At the DFT (PBE) level, GaVS4 (Cmmm) (at 3 GPa) (remark: doubtful) shows a density of states N(E) averaged over approximately E$_{F}$ ± 0.2 eV of 0.376 states/eV per atom.
At the DFT (PBEsol) level, ZrNb2MoN4 (P3m1) shows a density of states N(E) averaged over approximately E$_{F}$ ± 0.2 eV of 0.307 states/eV per atom.
At the LAK level, B2 nickel monoaluminide (Pm-3m, no. 221) shows a density of states N(E) averaged over approximately E$_{F}$ ± 0.2 eV of 0.430 states/eV per atom, a mean Fermi speed of 7.071 10⁵ m/s, a G$_{VRH}$ of 92.23 GPa, a Hill-averaged Young's modulus of 236.2 GPa, a stiffness matrix element C11 of 244.0 GPa and a stiffness matrix element C12 of 146.9 GPa. In the lab, NiAl (Pm-3m) shows a shear modulus of 71.5 GPa (polycrystal, 295 K), a Young's modulus of 206 GPa (B2), a C11 of 199 GPa and a C12 of 143 GPa (B2, single crystal, 298 K).
According to optB88-vdW, ScNbSn$_{4}$ (I422, no. 97) has a density of states N(E) averaged over approximately E$_{F}$ ± 0.2 eV of 0.726 states/eV per atom.
At the DFT (PBEsol) level, Nb2CN (R-3m) (+1% biaxial strain in the (10-10) plane, other dimensions held) shows a density of states N(E) averaged over approximately E$_{F}$ ± 0.2 eV of 0.316 states/eV per atom, a mean Fermi speed of 7.292 10⁵ m/s, a strain energy of 4.613 meV atom⁻¹ and a mean in-plane stress (negative in compression) of 7.041 GPa.
At the DFT (PBEsol) level, Ni4GeSi3 (Pm) (+2.4% shear strain between [001] and [100]) shows a density of states N(E) averaged over approximately E$_{F}$ ± 0.2 eV of 0.277 states/eV per atom, a strain energy of 2.996 meV atom⁻¹ and a tangential stress of 3.292 GPa.
At the revPBE level, MnRuCo$_{2}$Pb$_{2}$ (P-3m1, no. 164) shows a density of states N(E) averaged over approximately E$_{F}$ ± 0.2 eV of 0.544 states/eV per atom, a spin polarization ratio near the Fermi energy of 17.15 % and a maximum atom-resolved spin moment of 3.470 Bohr magnetons.
According to DFT (PBEsol), MnTaC$_{2}$ (Amm2, no. 38) has a density of states N(E) averaged over approximately E$_{F}$ ± 0.2 eV of 0.555 states/eV per atom, a mean Fermi speed of 3.383 10⁵ m/s, a spin polarization ratio near the Fermi energy of -36.93 % and a maximum atom-resolved spin moment of 0.839 Bohr magnetons.
At the DFT (PBE) level, WNbP2Cl2 (P-6m2) shows a density of states N(E) averaged over approximately E$_{F}$ ± 0.2 eV of 0.548 states/eV per atom.
At the DFT (PBEsol) level, PdAu$_{7}$ (Cmmm, no. 65) (-1% uniaxial strain along [100]) shows a density of states N(E) averaged over approximately E$_{F}$ ± 0.2 eV of 0.328 states/eV per atom and a σ$_{uniaxial}$ (tensile > 0) of -0.662 GPa.
According to DFT (PBEsol), a sheet of Hf3S2Se2Te2 (+0.5% biaxial strain in its plane) (remark: doubtful) has a density of states N(E) averaged over approximately E$_{F}$ ± 0.2 eV of 0.149 states/eV per atom.
According to DFT (PBEsol), CSi$_{3}$ (P-4m2, no. 115) has a density of states N(E) averaged over approximately E$_{F}$ ± 0.2 eV of 0.152 states/eV per atom.
According to rev-vdW-DF2, MoVTe4 (P-6m2) has a density of states N(E) averaged over approximately E$_{F}$ ± 0.2 eV of 0.301 states/eV per atom, a spin polarization ratio near the Fermi energy of -24.96 % and a maximum atom-resolved spin moment of 0.858 Bohr magnetons.
According to r2SCAN meta-GGA, L12 AuPd$_{3}$ (Pm-3m, no. 221) has a density of states N(E) averaged over approximately E$_{F}$ ± 0.2 eV of 1.158 states/eV per atom and a mean Fermi speed of 3.079 10⁵ m/s.
According to DFT-LDA, beryllium (P6$_{3}$/mmc, no. 194) has a density of states N(E) averaged over approximately E$_{F}$ ± 0.2 eV of 0.056 states/eV per atom.
At the DFT (PBE) level, HfTaSe$_{4}$ (C2/m, no. 12) (on the lattice of HfVSe4) shows a density of states N(E) averaged over approximately E$_{F}$ ± 0.2 eV of 0.332 states/eV per atom.
According to r2SCAN meta-GGA, Fe$_{5}$Co$_{2}$MnNi$_{2}$ (P4/mmm, no. 123) (at 6 GPa) has a density of states N(E) averaged over approximately E$_{F}$ ± 0.2 eV of 0.879 states/eV per atom, a spin polarization ratio near the Fermi energy of -51.70 % and a maximum atom-resolved spin moment of 3.004 Bohr magnetons.
According to r2SCAN meta-GGA, Sr$_{2}$TiNbO$_{6}$ (P4/mmm, no. 123) (on the lattice of Sr2ZrNbO6) has a density of states N(E) averaged over approximately E$_{F}$ ± 0.2 eV of 0.238 states/eV per atom.
At the rev-vdW-DF2 level, CrTaS$_{2}$Se$_{2}$ (P3m1, no. 156) shows a density of states N(E) averaged over approximately E$_{F}$ ± 0.2 eV of 0.512 states/eV per atom.
At the vdW-DF-cx level, NbMoSe2Te2 (P-6m2) (at 4.5 GPa) (remark: doubtful: the average over energy may be far from the value at the Fermi level itself, and can even change the other way) shows a density of states N(E) averaged over approximately E$_{F}$ ± 0.2 eV of 0.826 states/eV per atom.
At the DFT (PBEsol) level, Cu$_{3}$Sn (P6$_{3}$/mmc, no. 194) (remark: doubtful) shows a density of states N(E) averaged over approximately E$_{F}$ ± 0.2 eV of 0.290 states/eV per atom.
At the r²SCAN+rVV10 level, CoAgGe$_{2}$ (Pmn2$_{1}$, no. 31) shows a density of states N(E) averaged over approximately E$_{F}$ ± 0.2 eV of 0.372 states/eV per atom.
According to DFT (PBEsol), PtNi$_{3}$GeSi$_{3}$ (Pm, no. 6) (+1.5% uniaxial strain along [100]) has a density of states N(E) averaged over approximately E$_{F}$ ± 0.2 eV of 0.289 states/eV per atom and a σ$_{uniaxial}$ (tensile > 0) of 3.077 GPa.
At the DFT (PBE) level, LaZn2 (Imma) shows a density of states N(E) averaged over approximately E$_{F}$ ± 0.2 eV of 0.848 states/eV per atom.
According to DFT (PBE), CoPdMn (I4mm, no. 107) (remark: not the ground state) has a density of states N(E) averaged over approximately E$_{F}$ ± 0.2 eV of 1.144 states/eV per atom, a mean Fermi speed of 2.265 10⁵ m/s, a spin polarization ratio near the Fermi energy of -64.11 % and a maximum atom-resolved spin moment of 3.513 Bohr magnetons.
According to r²SCAN+rVV10, Li$_{2}$PbIn (Fm-3m, no. 225) (remark: doubtful) has a density of states N(E) averaged over approximately E$_{F}$ ± 0.2 eV of 0.340 states/eV per atom and a mean Fermi speed of 11.48 10⁵ m/s.
At the DFT (PBE) level, PtPb4 (Ccce) shows a density of states N(E) averaged over approximately E$_{F}$ ± 0.2 eV of 0.481 states/eV per atom.
According to DFT (PBEsol), Li$_{2}$ScTaS$_{4}$ (P2/m, no. 10) has a density of states N(E) averaged over approximately E$_{F}$ ± 0.2 eV of 0.343 states/eV per atom.
According to DFT (PBE), Sn$_{3}$C$_{2}$Ge (P3m1, no. 156) (remark: doubtful: the k-mesh, or the interpolation on it, may be too coarse) has a density of states N(E) averaged over approximately E$_{F}$ ± 0.2 eV of 0.248 states/eV per atom.
At the rev-vdW-DF2 level, PbTi$_{2}$HfS$_{6}$ (P4/mmm, no. 123) shows a density of states N(E) averaged over approximately E$_{F}$ ± 0.2 eV of 0.578 states/eV per atom.
According to DFT (PBEsol), PtCo$_{2}$NiB$_{4}$ (Pm, no. 6) has a density of states N(E) averaged over approximately E$_{F}$ ± 0.2 eV of 0.521 states/eV per atom.
According to DFT (PBEsol), PtPd$_{3}$Ge$_{4}$ (Pm, no. 6) (-3% biaxial strain in the (001) plane) has a density of states N(E) averaged over approximately E$_{F}$ ± 0.2 eV of 0.321 states/eV per atom, a strain energy of 17.58 meV atom⁻¹ and a mean in-plane stress (negative in compression) of -5.994 GPa.